DFT results

1. Pr4SnTe3 (I4/mmm): DFT-r2SCAN volume 33.3 Å³/atom
2. defect chalcopyrite ZnIn2Te4: DFT-HSE06 volume 34.4 Å³/atom
3. AgMg2GaSe4 (I-42m): DFT-r2SCAN volume 25.6 Å³/atom
4. Ba(N3)2 (P2_1/m): r²SCAN+rVV10 volume 15.9 Å³/atom
5. HfTi5N4 (C2/m): DFT-r2SCAN volume 11.8 Å³/atom
6. YSiH (Cmcm): DFT-r2SCAN volume 15.0 Å³/atom
7. RuNbO4 (I4_1md): DFT-r2SCAN volume 11.2 Å³/atom
8. hafnon (HfSiO4): r²SCAN0 volume 10.6 Å³/atom; vs lab value: volume 10.73 Å³/atom (diffraction)
9. HgGa4Sb4Te (R3m): r²SCAN+rVV10 volume 29.6 Å³/atom
10. PdSnSe2 (R-3m): r²SCAN+rVV10 volume 21.0 Å³/atom
11. Y2NiIn8 (P4/mmm): DFT-r2SCAN volume 23.0 Å³/atom
12. Ag2Te2S (C2/m): r²SCAN+rVV10 volume 26.8 Å³/atom
13. V2O3(SO4)2 (C2/c): r²SCAN+rVV10 volume 11.9 Å³/atom; vs lab value: V2O3(SO4)2 (P21/c): volume 13.47 Å³/atom (diffraction)
14. CuMn2O5 (C2/c): r²SCAN+U volume 9.8 Å³/atom
15. MgPt7 (Fm-3m): DFT-r2SCAN volume 15.2 Å³/atom
16. Sc3PbN (Pm-3m), ISPIN = 1: r²SCAN+rVV10 volume 17.7 Å³/atom